MS2 run on ScLiSn (F-43m), neutral Sn vacancy, 24-atom cell finished: DOS within ~0.4 eV of EF = 0.371 states/eV per atom
PBE run on PtGa (P213) (remark: doubtful) finished: DOS within ~0.4 eV of EF = 0.212 states/eV per atom
vdW-DF2 run on Ni2B (I4/mcm), Zn substituting for Ni, 1 in 16 finished: DOS within ~0.4 eV of EF = 0.529 states/eV per atom
PBEsol run on ZrPtGe2 (Pmn2_1), Va(Pt)^×, supercell of 32 atoms finished: DOS within ~0.4 eV of EF = 0.383 states/eV per atom
GFN1-xTB (tight binding) run on Si4Ge3C (P-43m) finished: DOS within ~0.4 eV of EF = 0.169 states/eV per atom, mixing energy relative to SiC and SiGe in the F-43m structure = 138.3 meV atom⁻¹
LAK run on C15 Laves phase TaV2, Va(Ta)^×, supercell of 24 atoms (remark: doubtful: the average over energy may be far from the value at the Fermi level itself, and can even change the other way) finished: DOS within ~0.4 eV of EF = 1.104 states/eV per atom
PBE run on hcp Hf (P63/mmc), neutral H interstitial, 36-atom cell finished: DOS within ~0.4 eV of EF = 0.876 states/eV per atom
PBE run on AlNi (C2/m) finished: DOS within ~0.4 eV of EF = 0.441 states/eV per atom, polarization-averaged intraband plasma energy = 5.608 eV, direction-averaged ρλ = 9.456 10⁻¹⁶ Ω m², ΔE_mix vs. Fm-3m Al and Fm-3m Ni = -477.0 meV atom⁻¹
PBEsol run on Ta2Si (I4/mcm) finished: DOS within ~0.4 eV of EF = 0.590 states/eV per atom
r2SCAN run on Sn2Si4C5Ge (P3m1) finished: DOS within ~0.4 eV of EF = 0.115 states/eV per atom
PBE run on HfTa2ZrSi4 (Pmm2), Nb(Ta) (site 1 of 2), doped with 25% Nb, biaxially strained by +2% in the (001) plane ({10-10} in parent hexagonal indices) finished: DOS within ~0.4 eV of EF = 0.482 states/eV per atom
PBE+D2 run on SrNi2As2 (Fmmm) finished: DOS within ~0.4 eV of EF = 0.653 states/eV per atom
r2SCAN+D4 run on CuO (P4_2/mmc), Cl(O), biaxial ε∥ = +1% on (001), 25% Cl finished: DOS within ~0.4 eV of EF = 0.605 states/eV per atom
PBE run on Fe2P (P-62m) finished: DOS within ~0.4 eV of EF = 0.941 states/eV per atom, DOS spin polarization near EF = -50.89 %, largest local spin magnetic moment μ_spin = 2.201 Bohr magnetons [measured: ordered moment = 0.92 μB (single crystal, for Fe, 77 K, polarized neutron diffraction at liquid-nitrogen temperature)]
rev-vdW-DF2 run on PtPBr (P3m1), Ge substituting for P, 1 in 9 finished: DOS within ~0.4 eV of EF = 0.208 states/eV per atom
PBEsol run on ordered Sn0.125Ge0.625Si0.25 (P3m1), Sb(Sn), sublattice concentration 1/4 finished: DOS within ~0.4 eV of EF = 0.181 states/eV per atom